Computed values

beta-Si3N4 (P63/m) / PBEsol+D3 (remark: doubtful: it includes the strain energy of another functional's geometry) / E_form -1.42 eV atom⁻¹ [lab value: formation enthalpy -828 kJ/mol, or -1.226 eV/atom (powder, 298.15 K, fluorine combustion calorimetry)]
β-Sn3N4 / RPBE (remark: doubtful: it includes the strain energy of another functional's geometry) / E_form 0.48 eV atom⁻¹
Al1 Au1 Cu2 (Pmmm) / PBEsol / E_form -0.19 eV atom⁻¹
ordered Sr2Mo0.5W0.5CrO6 (I4/mmm) / PBE (remark: not the ground state; doubtful: it includes the strain energy of another functional's geometry) / E_form -2.65 eV atom⁻¹
Mo1 N3 Ti1 Zr1 (Pm) / PBE / E_form -1.21 eV atom⁻¹
wurtzite InAs (P63mc) / PET-MAD-S 1.6 (machine-learned potential) / E_form -0.37 eV atom⁻¹ [lab value: InAs (F-43m): formation enthalpy -58.6 kJ/mol (298 K)]
Pt3 S1 Se5 (P31m) / PET-OMat-S+D3(BJ) (machine-learned potential) / E_form -0.41 eV atom⁻¹
Al1 Cu1 Te2 (P3m1) / SevenNet-0 (machine-learned potential) / E_form -0.33 eV atom⁻¹
ordered W0.5Mo0.5O3 (Pmc21) / rev-vdW-DF2 / E_form -2.15 eV atom⁻¹
SbCrO3 (R32) / PBE / E_form -1.40 eV atom⁻¹
ordered Al0.5In0.5N (Cm) / PBE+D3(BJ) (remark: doubtful: it includes the strain energy of another functional's geometry) / E_form -0.75 eV atom⁻¹
ordered Zn0.5Cd0.5S (Cm) / PBE+D3(BJ) (remark: doubtful: it includes the strain energy of another functional's geometry) / E_form -0.79 eV atom⁻¹
Lu3 O6 Y1 (Pm) / r2SCAN (remark: doubtful: it includes the strain energy of another functional's geometry) / E_form -3.96 eV atom⁻¹
CdSnSi2O6 (C2/c) / r2SCAN / E_form -2.33 eV atom⁻¹
Ag8S3O (F-43m) / PBEsol / E_form 0.04 eV atom⁻¹
OII-HfO2 / SevenNet-0 (machine-learned potential) / E_form -3.46 eV atom⁻¹ [lab value: HfO2 (monoclinic, P21/c): formation enthalpy -1144.7 kJ/mol, or -3.9547 eV/atom (298 K)]